intermetallic YNiAl [P-62m] | DFT-PBEsol | formation energy: -0.61 eV/atom
iron tantalum selenide FeTaSe3 [P2_1/m] | PBEsol+DMFT (remark: not the ground state) | max. long-lived d moment (PM state): 2.502 μB | largest unscreened (instantaneous) d-shell local moment: 2.722 μB
Br2H4O2Zn [C2/m] | DFT-r2SCAN | lowest zone-centre optic mode frequency (negative when imaginary): -106.5 1/cm | mean electronic dielectric constant ε∞: 3.037 | static refractive index n(0) averaged over directions: 1.743
Ca4TeSeF4 [Cmmm] | DFT (LDA) | formation energy: -3.23 eV/atom
intermetallic Nb3In [P6_3/mmc] | PET-OMAD-S (machine-learned potential) | cell volume per atom: 18.4 Å³ per atom [expt.: Nb3In (Pm-3n): volume = 18.64 Å³/atom (diffraction)]
intermetallic YPd2Al3 [P6/mmm], +3% (10-10) biaxial strain | DFT-r2SCAN | density of states within about 0.2 eV of the Fermi energy: 0.389 states/eV per atom | E_strained − E_unstrained: 23.68 meV atom⁻¹ | mean in-plane stress σ∥ (positive = tensile): 6.883 GPa
γ-N4Si3 [Fd-3m], [001], [110] shear strain component = +1.8% | r²SCAN+D3(BJ) | calculated band gap: 3.87 eV [expt.: unstrained N4Si3 (γ, spinel, Fd-3m): band gap = 5.05 eV]
iron boride FeB [Cmcm], [100], [001] shear strain component = +6.75% | DFT-r2SCAN | calculated band gap: 0.00 eV [expt.: unstrained FeB (Pnma): band gap = 0 eV (a metal, no gap)]